{"compound": "NaAlCr2O8", "space_group": "C2/m, monoclinic", "method": "PBEsol", "volume [Å³/atom]": 13.0}
{"compound": "WCo4Al3", "space_group": "I4/mmm", "method": "PBEsol", "volume [Å³/atom]": 11.9}
{"compound": "C4H8N10S8", "space_group": "P-1, triclinic", "method": "HSE06+D3(BJ)", "energy of formation [eV/atom]": 0.18}
{"compound": "SrRuTeO6", "space_group": "P312, trigonal", "system": "-2.25% biaxial strain in the (0001) plane", "method": "LDA", "net moment [μB/atom]": 0.22}
{"compound": "WRh3", "space_group": "Pm-3m, cubic", "method": "r2SCAN", "density [g/cm³]": 14.52, "mean distance to the nearest neighbour [Å]": 2.711, "lattice constant a [Å]": 3.833, "shortest distance from W to another atom [Å]": 2.711}
{"compound": "ordered CaZn2S2.5Te0.5", "space_group": "P3, trigonal", "method": "PET-OMAD-S (machine-learned potential)", "energy of formation [eV/atom]": -1.07}
{"compound": "Zn2LiGaSe4", "space_group": "Amm2", "method": "MACE-MPA-0 (machine-learned potential)", "shear modulus (Hill average) [GPa]": 17.69, "Young's modulus (Hill average) [GPa]": 46.31, "Poisson's ratio (Hill average)": 0.309, "longitudinal speed of sound in a polycrystal [km/s]": 3.767, "transverse speed of sound in a polycrystal [km/s]": 1.981, "elastic Debye temperature [K]": 228.3}
{"compound": "MnCo5Ga6", "space_group": "Cmmm, orthorhombic", "method": "optPBE-vdW", "density of states within about 0.4 eV of the Fermi level [states/eV per atom]": 0.616, "spin polarisation near the Fermi level [%]": -29.04, "largest spin moment on one atom [μB]": 1.492}
{"compound": "TiCo2Ge", "space_group": "Fm-3m, cubic", "method": "PBEsol", "density of states within about 0.4 eV of the Fermi level [states/eV per atom]": 0.554, "spin polarisation near the Fermi level [%]": -5.03, "largest spin moment on one atom [μB]": 1.006}
{"compound": "ordered Sr2AsCl0.5Br0.5", "space_group": "P-1, triclinic", "system": "at 6 GPa", "method": "r2SCAN", "calculated smallest direct gap [eV]": 0.438}
{"compound": "Fe2Ga2Te5", "space_group": "P-3m1, trigonal", "method": "LDA", "remark": "not the ground state; doubtful", "volume [Å³/atom]": 24.1}
{"compound": "RhSn2", "space_group": "I4/mcm, tetragonal", "system": "-1% biaxial strain in the (001) plane", "lab value": "unstrained RhSn2 (I4/mcm): volume = 19.25 Å³/atom (diffraction)", "method": "MACE-MPA-0 (machine-learned potential)", "volume [Å³/atom]": 19.9}
{"compound": "ZnCu7", "space_group": "Fm-3m, cubic", "method": "PBEsol", "energy of formation [eV/atom]": -0.03}
{"compound": "MnPtCu2", "space_group": "P4/mmm, tetragonal", "system": "at 5 GPa", "method": "PBEsol", "volume [Å³/atom]": 12.6}
{"compound": "Al2CS", "space_group": "I-42d, tetragonal", "method": "PBEsol", "shear modulus (Hill average) [GPa]": 66.76, "Young's modulus (Hill average) [GPa]": 168.2, "elastic constant C11 [GPa]": 174.5, "elastic constant C12 [GPa]": 85.49, "elastic constant C13 [GPa]": 90.63}
{"compound": "La3Ni4Ga2", "space_group": "C2/m, monoclinic", "system": "+0.8% biaxial strain in the (100) plane", "method": "rMS-RPBEl", "calculated band gap [eV]": 0.00}